According to HSE06, Ca1 I4 Tl2 (space group C2/m) has a m_e* of 0.41 mₑ. According to HSE06, CeFeGe2 (space group Cmcm) has a ΔE_f of -0.19 eV/atom. At the PBEsol+SOC level, Mn1 N1 (space group I4/mmm) shows a density of electronic states g(E) within roughly 0.4 eV on either side of the Fermi level of 0.544 states/eV per atom, a maximum local spin moment of 2.898 μ_B and a maximum absolute local orbital moment of 0.003 μ_B. Experimentally, Mn1 N1 (theta-Mn1 N1, tetragonally distorted NaCl type, I4/mmm) has an ordered moment of 3.3 μB (for Mn, 300 K, neutron powder diffraction). According to r2SCAN, Zr2In (space group Cmcm) has a density of electronic states g(E) within roughly 0.2 eV on either side of the Fermi level of 0.879 states/eV per atom, a Voigt–Reuss–Hill shear modulus of 45.47 GPa, an E_VRH of 118.1 GPa, a ν_H of 0.299, a v_L (polycrystal) of 4.658 km s⁻¹ and an isotropic aggregate V_S of 2.495 km s⁻¹.